Calculated properties

CdZn2Te3 (space group I-4m2), (100) surface, film thickness 11.0 Å
functional: PBE
electron affinity (EA): 3.57 eV

CuAl2O4 (space group Fd-3m)
functional: vdW-DF-cx
maximum local spin moment: 0.602 μB

Ba6SiGeI4 (space group Fdd2)
functional: HSE06@PBE
computed min. direct gap: 0.706 eV

1T-HfS2, free-standing 2D crystal, layer count 1
functional: PBE+D3(BJ)
average nearest-neighbor distance: 2.541 angstrom
out-of-plane distance between the outermost atoms: 2.908 angstrom
a-axis length: 3.610 angstrom

BiSbSTe2 (space group Pm), (010) surface, film thickness 14.7 Å
functional: r²SCAN
remark: doubtful: it includes the strain energy of another functional's geometry
surface energy σ: 0.28 J/m2

Li4ZrPbO6 (space group C2)
functional: AM05
remark: doubtful
hole conductivity effective mass (directional harmonic mean): 3.405 m_0

IrNi2Au (space group Pmmm)
functional: PBE
cell volume per atom: 13.6 Å³ per atom

MgZn4O5 (space group C2/m), (100) surface, 4.3 Å film
functional: HSEsol
computed min. direct gap: 1.142 eV
experiment: Zn0.8Mg0.2O (alloy, Fm-3m): smallest direct gap 4.73 eV (film, abstract says band gap)

ordered ZnS0.8Se0.2 (space group Imm2), (100) surface, film thickness 5.7 Å
functional: PBEsol
surface energy σ: 0.54 J/m2

NiTeSe (space group P3m1)
functional: PBEsol
near-Fermi-level density of states (DOS, window half-width ≈ 0.2 eV): 0.485 states/eV per atom
mean Fermi speed: 5.538 10⁵ m/s

ordered Cd0.5Zn0.5O (space group R3m), P incorporated on the O sublattice (P_{O}) (next to 1 Cd and 3 Zn), 7.14% P doping
functional: PBE
a-axis length: 3.493 angstrom
unit-cell parameter c: 17.18 angstrom
average bond length at the dopant site (4 nearest neighbors): 2.400 angstrom
change in cell volume per atom: 3.550 %

bridgmanite (MgSiO3) (space group Pnma), (100) surface, film thickness 7.4 Å
functional: PBEsol
VBM depth below vacuum: 6.46 eV

Sb2SeTe2 (space group R3m), free-standing 2D crystal, layer count 1
functional: LDA
remark: doubtful
electron affinity (EA): 4.35 eV

ordered Sc0.25Al0.75N (space group Cm), (010) surface, film thickness 4.8 Å
functional: SevenNet-l3i5+D3(BJ) (machine-learned potential)
surface energy σ: 2.21 J/m2

hcp Co, substitutional Au (Au_{Co}), 6.25% Au doping
functional: PBEsol
a-axis length: 2.489 angstrom
unit-cell parameter c: 4.016 angstrom
average bond length at the dopant site (12 nearest neighbors): 2.539 angstrom
change in cell volume per atom: 4.216 %

4H-Ge (space group P6_3/mmc), neutral native Ge interstitial (Ge_{i}), 32-atom supercell, referenced to the pure elements
functional: r²SCAN
remark: doubtful: it includes the strain energy of another functional's geometry
defect formation enthalpy ΔH_f: 3.08 eV